DFT results

Task: estimate the DFT (r2SCAN) result for ordered CdS$_{0.2}$Se$_{0.2}$Te$_{0.6}$ [#160] (remark: without LO-TO splitting).
Answer: top optical phonon 270 cm⁻¹

Task: estimate the DFT (r2SCAN) result for BaCdOPo [P6$_{3}$mc] (+2.25% biaxial strain in the (10-10) plane, other dimensions held).
Answer: mean distance to the nearest neighbour 2.468 Å, shortest distance from Ba to its first shell of neighbours 2.667 Å and longest distance from Ba to its first shell of neighbours 2.698 Å

Task: estimate the r2SCAN+D4 result for Bi4Te4I3Cl [Cm].
Answer: hole mass (harmonic mean over directions) 0.821 m_e

Task: estimate the DFT (r2SCAN) result for CsScSe$_{2}$ [C2/c].
Answer: mean distance from the Sc site to its 4 nearest neighbours 2.565 Å

Task: estimate the MACE-MPA-0 (machine-learned potential) result for alpha-boron [R$\bar{3}$m] (+0.75% uniaxial strain along [11-20]).
Answer: energy relative to the unstrained cell 0.318 meV/atom and uniaxial stress, positive in tension 1.877 GPa

Task: estimate the r2SCAN+rVV10 result for PoGa2S4 [I4/m] (+1.2% biaxial strain in the (001) plane).
Answer: calculated band gap 1.94 eV

Q: What does DFT (r2SCAN) give for Hf$_{3}$NbCN$_{3}$ [P3m1]?
A: The density is 12.24 g/cm³, the mean distance to the nearest neighbour is 2.231 Å, the lattice constant a is 3.127 Å, the lattice constant c is 10.94 Å and the mean distance from the Nb site to its 6 nearest neighbours is 2.233 Å.

Task: estimate the SevenNet-0 (machine-learned potential) result for PtAgCuAl [P42/mmc].
Answer: elastic constant C44 46.85 GPa, Poisson's ratio (Hill average) 0.401, longitudinal speed of sound in a polycrystal 4.140 km/s, transverse speed of sound in a polycrystal 1.685 km/s and elastic Debye temperature 232.6 K

Q: What does DFT (r2SCAN) give for thallium bismuth sulfide [R$\bar{3}$m] (remark: doubtful)?
A: The mean electronic relative permittivity is 12.50, the mean lattice thermal conductivity at 300 K is 0.996 W/(m K), the lattice thermal conductivity across the c axis at 300 K is 1.123 W/(m K), the lattice thermal conductivity along the c axis at 300 K is 0.742 W/(m K), the mean lattice thermal conductivity at 300 K with a single isotope of each element is 0.997 W/(m K) and the long-wavelength refractive index (mean over directions) is 3.535.
In experiments on it, the thermal conductivity is 0.875 W/(m K) (300 K).

Task: estimate the hybrid DFT (HSE06) result for WTaC$_{2}$ [Pmm2].
Answer: lowest optical phonon at the zone centre (negative if imaginary) 146.5 cm⁻¹

Q: What does DFT (r2SCAN) give for ZrHf2Mo [P4/mmm] (on the lattice of ZrTi2Mo)?
A: The density of states within about 0.2 eV of the Fermi level is 1.263 states/eV per atom, the mean Fermi velocity is 4.246 10⁵ m/s, the Drude plasma energy (mean over directions) is 6.560 eV, the Drude plasma energy (in the basal plane) is 7.093 eV, the Drude plasma energy (along c) is 5.336 eV and the resistivity times mean free path, ρλ (mean over directions) is 5.799 10⁻¹⁶ Ω m².

Task: estimate the DFT (PBEsol) result for Pb$_{4}$Se$_{2}$STe [Cmmm].
Answer: energy of formation -0.49 eV per atom

Task: estimate the hybrid DFT (HSE06) result for Cs2TaOCl5 [I4mm].
Answer: calculated smallest direct gap 4.203 eV and hole mass (harmonic mean over directions) 2.196 m_e

Task: estimate the DFT (PBEsol) result for NbRh3In2 [P4/mmm].
Answer: bulk modulus 191 GPa

Task: estimate the DFT (r2SCAN) result for CdSc$_{2}$S$_{4}$ [P$\bar{4}$2m] (on the lattice of CdAl2S4).
Answer: static permittivity 8.9

Task: estimate the HSE06+D3(BJ) result for TiSn$_{2}$S$_{3}$Se$_{3}$ [P3m1].
Answer: elastic constant C13 15.44 GPa, elastic constant C33 46.05 GPa, elastic constant C44 14.89 GPa and Poisson's ratio (Hill average) 0.232

Task: estimate the DFT (r2SCAN) result for SrReGe [P4/nmm].
Answer: density of states within about 0.2 eV of the Fermi level 0.899 states/eV per atom

Task: estimate the DFT (PBEsol) result for RbYIn$_{2}$F$_{6}$ [R3] (at 6 GPa).
Answer: calculated smallest direct gap 2.919 eV

Task: estimate the WC result for ordered CaS$_{0.75}$Se$_{0.25}$ [P4/mmm].
Answer: calculated smallest direct gap 2.065 eV

Task: estimate the BEEF-vdW result for MoCu$_{2}$ [P6/mmm].
Answer: density of states within about 0.2 eV of the Fermi level 0.976 states/eV per atom and mean Fermi velocity 2.861 10⁵ m/s

Task: estimate the MACE-MPA-0 (machine-learned potential) result for TaRh$_{2}$Al [I4/mmm].
Answer: elastic constant C44 95.68 GPa, Poisson's ratio (Hill average) 0.362, longitudinal speed of sound in a polycrystal 5.396 km/s, transverse speed of sound in a polycrystal 2.506 km/s and elastic Debye temperature 342.2 K

Task: estimate the DFT (r2SCAN) result for ScNb$_{2}$Mg [P4/mmm].
Answer: density 5.421 g/cm³, mean distance to the nearest neighbour 2.924 Å, lattice constant a 4.136 Å, lattice constant c 4.568 Å and mean distance from the Mg site to its 12 nearest neighbours 3.029 Å

Q: What does hybrid DFT (HSE06) give for Cu$_{2}$Al$_{3}$ [P$\bar{3}$m1] (+1% uniaxial strain along [11-20])?
A: The volume is 14.9 Å³ per atom.

Task: estimate the PET-MAD-S 1.6 (machine-learned potential) result for CdIn$_{2}$SnO$_{6}$ [R$\bar{3}$].
Answer: elastic constant C44 49.56 GPa, Poisson's ratio (Hill average) 0.313, longitudinal speed of sound in a polycrystal 5.678 km/s, transverse speed of sound in a polycrystal 2.961 km/s and elastic Debye temperature 415.3 K

Q: What does r2SCANh give for ZnInGaSnN$_{4}$ [Pm]?
A: The calculated band gap is 0.52 eV.

Q: What does optB88-vdW give for HfTi$_{2}$SnC$_{4}$ [P3m1] (remark: doubtful)?
A: The hole mass (harmonic mean over directions) is 0.785 m_e.

Q: What does DFT-LDA give for sulphur dioxide [Aea2] (remark: without LO-TO splitting)?
A: The top optical phonon is 1204 cm⁻¹.
As measured, it has a highest zone-centre phonon of 1322 cm⁻¹ (infrared absorption).

Q: What does DFT-LDA give for Heusler FeCo2In [Fm-3m]?
A: The density of states within about 0.2 eV of the Fermi level is 0.404 states/eV per atom, the mean Fermi velocity is 4.838 10⁵ m/s, the spin polarisation near the Fermi level is 12.09 % and the largest spin moment on one atom is 2.782 μB.

Task: estimate the DFT (r2SCAN) result for Ni$_{6}$GeAs [P4/mmm].
Answer: density 9.348 g/cm³, mean distance to the nearest neighbour 2.502 Å, lattice constant a 3.539 Å, lattice constant c 7.089 Å and mean distance from the Ge site to its 12 nearest neighbours 2.502 Å

Task: estimate the DFT (PBEsol) result for barium hexafluorotitanate [Cmme] (remark: doubtful: two programs disagree under PBEsol).
Answer: lowest optical phonon at the zone centre (negative if imaginary) -92.26 cm⁻¹

Task: estimate the LC-ωPBE+SOC result for Ag2CaPbBr6 [R3] (remark: without LO-TO splitting).
Answer: top optical phonon 181 cm⁻¹

Task: estimate the PET-OMAD-S (machine-learned potential) result for Rb2HgGeSe4 [I-42m].
Answer: energy of formation -0.69 eV per atom